Calculated properties

crystal & space group & theory & remark & magnetic moment [μ_B/atom] & experiment \\
\hline
In$_{3}$Mg$_{2}$N$_{4}$Na$_{2}$Zr$_{8}$ & P3m1, No. 156 & r2SCAN & - & 0.00 & - \\
NPt$_{2}$Ti$_{2}$ & P$\bar{3}$m1, No. 164 & r2SCAN & - & 0.00 & - \\
Cu$_{6}$LiO$_{8}$ & Pc, No. 7 & r2SCAN & - & 0.00 & - \\
Al3RhO6 & Pc & r2SCAN & - & 0.00 & - \\
γ2-Mn5Al8 & R3m & r2SCAN & - & 0.28 & - \\
NaAg2Mg2Ga3S8 & P2 & r2SCAN & - & 0.00 & - \\
Ta4Rh9Pt7 & P4/mmm & PBEsol & - & 0.00 & - \\
FeGe$_{2}$Sr & P2$_{1}$/m, No. 11 & r2SCAN & - & 0.00 & - \\
CdLa$_{3}$NaO$_{6}$ & R$\bar{3}$c, No. 167 & r2SCAN & - & 0.00 & - \\
BiS$_{2}$SeTa & Pma2, No. 28 & r2SCAN+D4 & - & 0.00 & - \\
CuF$_{6}$Na$_{3}$ & Ia$\bar{3}$, No. 206 & r2SCAN+U & the magnetic order is undecided & 0.10 & - \\
HfNSc & R3m, No. 160 & LDA & - & 0.00 & - \\
Ce$_{2}$O$_{6}$Th & Immm, No. 71 & r2SCAN & - & 0.00 & - \\
ZnSCl2 & C2 & r2SCAN & - & 0.00 & - \\
Ca$_{5}$O$_{13}$V$_{3}$ & P$\bar{6}$, No. 174 & r2SCAN & - & 0.00 & - \\
Zn2Al3Sb3Te2 & Imm2 & r2SCAN+rVV10 & - & 0.00 & - \\
Al$_{2}$Cd$_{3}$Ge$_{3}$O$_{12}$ & Ia$\bar{3}$d, No. 230 & r2SCAN & - & 0.00 & - \\
K3Y2Zr4Co4Bi5Se2 & R3m & r2SCAN+rVV10 & - & 0.00 & - \\
ordered Rb$_{2}$Se$_{0.5}$S$_{2.5}$ & Pmc2$_{1}$, No. 26 & r2SCAN+rVV10 & - & 0.00 & - \\
GeSbTa & P4/nmm, No. 129 & revTPSS & - & 0.00 & - \\
orthorhombic perovskite CaIrO$_{3}$ & - & r2SCAN & the magnetic order is undecided & 0.00 & CaIrO3 (Cmcm): saturation moment per atom = 0.008 μB (polycrystal, 5 K, SQUID magnetometry) \\
BaHfS$_{9}$Si$_{3}$ & P$\bar{6}$c2, No. 188 & r2SCAN & - & 0.00 & - \\
CaTh(AsO4)2 & I-4m2 & r2SCAN & - & 0.00 & - \\
Cd5Sn3Ge2N10 & Pna21 & r2SCAN & - & 0.00 & - \\